Calculated properties

| compound | symmetry | theory | average volume per atom [Å^3/atom] | observed |
|---|---|---|---|---|
| VMoC2 | R-3m | r2SCAN meta-GGA | 9.7 | - |
| WOs | Pmma | r2SCAN meta-GGA | 15.0 | - |
| RbLiCu2Cl4 | I222 | r2SCAN+rVV10 | 24.2 | - |
| GaNbO3 | C2/m | r2SCAN meta-GGA | 14.4 | - |
| NbRuWTe6 | Pmn21 | r2SCAN+rVV10 | 25.9 | - |
| Cs2AgW(SH)S4 | Pmm2 | HSE06 hybrid DFT | 34.7 | - |
| La5Rh3Se2 | R-3m | r2SCAN meta-GGA | 27.1 | - |
| FeSc2TaS6 | P-31m | HSE06 hybrid DFT | 20.3 | - |
| CaZrSe3 | P2/m | r2SCAN meta-GGA | 28.3 | - |
| ordered Ga0.5Al0.5O | R-3m | r2SCAN meta-GGA | 10.3 | - |
| cubic GeTe | - | r2SCAN+rVV10 | 26.3 | volume = 27.16 Å³/atom (diffraction) |
| Sn5Te4 | P-3m1 | r2SCAN+rVV10 | 30.8 | - |
| SrO2 | I4/m | r2SCAN meta-GGA | 19.1 | SrO2 (I4/mmm): volume = 13.76 Å³/atom (diffraction) |
| Pb2MnO3 | Pmmn | r2SCAN+U+rVV10 | 17.8 | - |
| RaTe3 | P42/ncm | r2SCAN+rVV10 | 37.9 | - |
| VO2 | P42/m | r2SCAN+U | 9.9 | VO2 (P21/c): volume = 9.79 Å³/atom (diffraction) |
| SrHfTa2O6 | Pmmm | r2SCANh | 12.8 | - |
| LiScCrAs2 | Pnma | r2SCAN+rVV10 | 18.2 | - |
| W2CuSn | P21/m | r2SCAN meta-GGA | 17.7 | - |
| Cu3SF | P1 | r2SCAN+rVV10 | 13.4 | - |
| Ni2Pd3 | I4/mmm | r2SCAN meta-GGA | 13.3 | - |
| TlRuO4 | P21/c | r2SCAN+U | 12.1 | - |
| TiRe | Pm-3m | r2SCAN meta-GGA | 14.9 | volume = 15.16 Å³/atom (diffraction) |
| SrBiCoSbO6 | R3 | r2SCAN+U | 12.9 | - |